Mg2Sr Laves phase / r²SCAN / volume 31.4 Å³/atom; vs experiment: volume 31.40 Å³/atom (diffraction)
LiSc2O3 (Immm) / r²SCAN / volume 10.3 Å³/atom
LaCo2Al9 intermetallic (P6/mmm) / r²SCAN / volume 17.1 Å³/atom
bismuth cadmium tantalum oxide Bi2CdTa2O9 (I4/mmm) / r²SCAN / volume 13.2 Å³/atom
CaMg2 (Fd-3m) / r²SCAN / volume 28.3 Å³/atom; vs experiment: CaMg2 (P63/mmc): volume 28.74 Å³/atom (293 K, diffraction)
mercury oxide Hg9O (R-3m) / r2SCAN+rVV10 / volume 23.1 Å³/atom
platinum boride PtB (P63/mmc) / r²SCAN / volume 12.1 Å³/atom
AgLa3S7Si (P63) / r²SCAN / volume 23.1 Å³/atom; vs experiment: volume 22.67 Å³/atom (293 K, diffraction)